formula & space group & system & observed & method & remark & result \\
\hline
Hf4Sn2SiGeO16 & Pmmm & - & - & PBE & - & hole mass (harmonic mean over directions) 1.736 m_e; shear modulus (Hill average) 99.46 GPa; Young's modulus (Hill average) 256.1 GPa; highest zone-centre vibration of the computed cell 778.5 cm⁻¹; energy of mixing from Hf2SnSiO8 and Hf2SnGeO8 in the Immm structure 3.078 meV/atom; Poisson's ratio (Hill average) 0.287 \\
CsRbSnI$_6$ & F$\bar{4}$3m & - & - & BLYP & doubtful: the gap is so narrow that the bands may be inverted & hole mass (harmonic mean over directions) 1.226 m_e \\
Cs$_2$Tl$_2$Cl$_3$F$_3$ & R3m & neutral Cs vacancy (VCs) (12-fold site), supercell size: 30 atoms, reference: pure elements & - & r2SCAN & doubtful: it includes the strain energy of another functional's geometry & defect formation energy 5.67 eV \\
orthorhombic PtSi & - & (001) surface, t$_{film}$ = 6.0 Å & PtSi (Pnma): work function 4.97 eV & PBE & - & work function 4.70 eV \\
ZrTiN$_2$ & R$\bar{3}$m & (11$\bar{2}$0) surface, t$_{film}$ = 6.3 Å & - & r2SCAN & - & density of states within about 0.2 eV of the Fermi level 0.496 states/eV per atom \\
Fe$_6$Co$_4$NiPd & I4/mmm & - & - & PW91 & doubtful: it includes the strain energy of another functional's geometry & energy of formation -0.04 eV per atom \\
NiSi2 & Fm-3m & neutral Si interstitial, 24-atom cell, Ni-rich & - & WC & doubtful: it includes the strain energy of another functional's geometry & defect formation energy 4.82 eV \\
Mg$_2$CdZnO$_4$ & P4mm & P atom occupying an O lattice site (PO) (next to 1 Cd, 1 Mg and 4 Zn), 1 of 16 replaced & - & PBE & - & lattice constant a 3.072 Å; lattice constant c 10.06 Å; mean distance from the doped site to its 6 nearest neighbours 2.498 Å; change in volume per atom 7.497 % \\
Sc2O3 & R-3c & - & Sc2O3 (Ia-3): volume 11.80 Å³/atom (diffraction) & PBEsol & - & volume 11.6 Å³ per atom \\
Au3CuSn4 & C2/m & (100) surface, 5.4 Å film & - & PBEsol & - & density of states within about 0.2 eV of the Fermi level 0.476 states/eV per atom \\
intermetallic Co2AlBi (001) surface & P21 & d_slab = 10.0 Å & - & PBE & - & mean distance to the nearest neighbour 2.421 Å; distance between the film's outermost nuclei 10.23 Å; shortest distance between two atoms 2.271 Å \\
KRbSn$_2$O$_3$ & R$\bar{3}$m & - & - & LDA & - & bulk modulus 34 GPa \\
Hf$_2$ZrC$_3$ & P$\bar{3}$m1 & neutral antisite Zr on the Hf sublattice (ZrHf), supercell size: 24 atoms, reference: pure elements & - & PBEsol & - & defect formation energy 0.21 eV \\
Sb2SeSI2 & Pmc21 & - & - & SevenNet-0+D3(BJ) (machine-learned potential) & - & shear modulus (Hill average) 8.05 GPa; Young's modulus (Hill average) 21.34 GPa; highest zone-centre vibration of the computed cell 257.5 cm⁻¹; energy of mixing from SbSeI and SbSI in the Pnma structure 4.374 meV/atom; Poisson's ratio (Hill average) 0.326 \\
CdCl$_2$ & R$\bar{3}$m & nanosheet, 3-layer-thick film & - & LDA & - & ionization potential 8.13 eV \\
Sn4S7Se & Pm & Sb substituting for Sn (site 4 of 4), 1 in 8 & - & PBE+D3(BJ) & - & substitution energy 0.96 eV \\
Ga$_2$AlSbAs$_2$ & P3m1 & - & - & HSE06 & - & computed smallest direct gap 0.648 eV \\
YScNb$_2$O$_8$ & P2 & - & - & PBEsol & - & highest zone-centre vibration of the computed cell 798.6 cm⁻¹ \\
HfWN$_2$ & P$\bar{6}$m2 & - & - & PBEsol & without LO-TO splitting & top optical phonon 590 cm⁻¹ \\
BP & - & (110) film, about 10 Å thick & - & LAK & - & electron affinity 4.94 eV \\
Sc$_3$InN$_4$ & Pmmm & C atom occupying a N lattice site (CN) (site 3 of 5), 1 of 16 replaced & - & PBEsol & doubtful & net spin moment of the cell 0.415 μB; largest spin moment on one atom 0.123 μB \\
layered hexagonal AlN & P6$_3$/mmc & (11$\bar{2}$0) surface, t$_{film}$ = 5.0 Å & AlN (P63mc): ionisation energy 9.5 eV (air-exposed epitaxial film, unchanged after sputter and anneal, synchrotron ARUPS) & PBE & - & ionization potential 5.08 eV \\
HfZrCN & R$\bar{3}$m & neutral antisite Hf on the Zr sublattice (HfZr), calculated in a cell of 32 atoms & - & AM05 & - & density of states within about 0.4 eV of the Fermi level 0.230 states/eV per atom \\
ZrTiInN & P$\bar{6}$m2 & Cd atom occupying an In lattice site (CdIn) (next to 6 In and 6 Ti), 1 of 8 replaced & - & PBE & - & density of states within about 0.4 eV of the Fermi level 0.486 states/eV per atom \\
Pb$_4$Se$_3$S & Pm$\bar{3}$m & - & - & SevenNet-0 (machine-learned potential) & - & highest zone-centre vibration of the computed cell 58.83 cm⁻¹ \\
BiTeI & P3m1 & neutral antisite I on the Te sublattice (ITe), calculated in a cell of 27 atoms & - & PBE+D3 & doubtful & net spin moment of the cell 0.236 μB; largest spin moment on one atom 0.053 μB \\
4H-Ag & P63/mmc & (0001) surface, 4.7 Å film & - & PBEsol & doubtful & density of states within about 0.2 eV of the Fermi level 0.299 states/eV per atom \\
NbSi$_2$ & - & (0001)-cut slab, thickness of about 13 Å, with substitution of the outermost Nb by Mo & - & PBE & - & mean distance to the nearest neighbour 2.554 Å; height between the outermost atoms 11.11 Å; distance from a replaced site to the nearest atom of the rest of the film 2.454 Å \\
MnAs & Pnma & (001) surface, 8.9 Å film & - & PBEsol & doubtful & density of states within about 0.2 eV of the Fermi level 0.695 states/eV per atom \\
Sb2ScFeO6 & R3m & - & - & SCAN & not the ground state & hole mass (harmonic mean over directions) 1.280 m_e; largest spin moment on one atom 4.113 μB \\
GaAlO$_3$ & R$\bar{3}$ & (0001) surface, t$_{film}$ = 8.9 Å & - & PBE+D4 & - & electron affinity 3.24 eV \\
Si$_2$CGe & R3m & (11$\bar{2}$0) surface, t$_{film}$ = 5.1 Å & - & PBEsol & doubtful: it includes the strain energy of another functional's geometry & surface energy 0.84 J/m² \\